DFT results

At the rSCAN level, a nanosheet of rhombohedral GaTe (space group R3m) (3 layers thick) shows a calculated E_gap of 1.01 eV. Measurements on GaTe (C2/m) find a band gap of 1.67 eV (nanostructure, 4 layers, room-temperature photoluminescence peak).
According to DFT-r2SCAN, orthorhombic SnCuAg2(100) surface (space group Pmn21) (9.2 Å thick layer) has a work function Φ of 4.55 eV.
At the DFT-PBE level, tetragonal Zn2CdS3(100) surface (space group I-4m2) (7.9 Å thick layer) shows a mean NN distance of 2.345 Å, a film thickness measured between the outermost atomic centers of 6.368 Å and a minimum nearest-neighbour distance of 2.296 Å.
At the DFT-PBEsol level, monoclinic SnHfW2S8 (space group C2/m) shows a formation energy of -0.77 eV per atom.
At the WC level, a V_N⁰ center (next to 6 Ti) in trigonal Ti2ZrN3 (space group P-3m1) (24-atom supercell) shows an electronic density of states near the Fermi level (within about 0.4 eV) of 0.431 states/eV per atom.
According to DFT (LDA), orthorhombic ordered Sn0.5Ge0.5O2 (space group Cmmm) has an a-axis length of 6.395 Å, a length of lattice vector b of 6.503 Å, a unit-cell edge length c of 3.042 Å, a calculated density of 6.703 g/cm3, a mean NN distance of 1.913 Å and a mean Ge–neighbor distance (6 nearest neighbors) of 1.909 Å.
At the HSEsol level, a slab model of the (110) surface of CdGeAs2 (roughly 8 angstroms thick, using the ordered phase's crystallographic axes) shows an electron affinity of 4.29 eV.
According to SevenNet-0+D3(BJ) (machine-learned potential), a nanosheet of hexagonal ordered In0.5Ga0.5S (space group P63mc) (1-layer-thick film) has an energy of cleavage of 0.29 J m⁻².
According to HSE06@PBE, a C_Ge center (site 2 of 3) in monoclinic ordered Ge0.375Si0.625 (space group Pm) (1 in every 12 substituted) has a calculated maximum bandgap in the neighbourhood of the Fermi energy of 0.793 eV and a calculated gap between the highest occupied and lowest unoccupied levels of 0.793 eV.
At the DFT (LDA) level, the (010) surface of Al4PAs2Sb (space group Cm) (4.1 Å film) shows a calculated E_gap of 1.77 eV.
At the DFT-PBE level, a neutral Si vacancy in tetragonal WSi2 (space group I4/mmm) (27-atom cell) shows an electronic density of states near the Fermi level (within about 0.4 eV) of 0.327 states/eV per atom.
According to DFT-PBEsol, a Br_Se center (next to 4 Hg) in trigonal Zn3Hg3S4Se2 (space group P3m1) (1 in every 6 substituted) has an a-axis length of 4.007 Å, a unit-cell edge length c of 20.32 Å, an average distance from the dopant site to its 4 nearest neighbors of 2.919 Å and a relative change in mean atomic volume of 1.208 %.
At the DFT-PBE level, hexagonal AlTi2N(11-20) surface (space group P63/mmc) (4.5 Å thick layer) shows a mean NN distance of 2.181 Å, a film thickness measured between the outermost atomic centers of 2.911 Å and a minimum nearest-neighbour distance of 1.936 Å.
At the DFT-PBE level, hexagonal ordered Mg0.5Zn0.5Se(10-10) surface (space group P63mc) (7.2 Å thick layer) shows a mean NN distance of 2.457 Å, a film thickness measured between the outermost atomic centers of 6.968 Å and a minimum nearest-neighbour distance of 2.349 Å.
At the PBE0@PBE level, thortveitite-type Y2Si2O7(110) surface (16.3 Å thick layer) shows an ionisation energy of 8.03 eV.
According to DFT (LDA), monoclinic ordered In0.25Ga0.75As0.75Sb0.25 (space group Cm) (remark: doubtful: it includes the strain energy of another functional's geometry) has a formation energy of -0.23 eV per atom.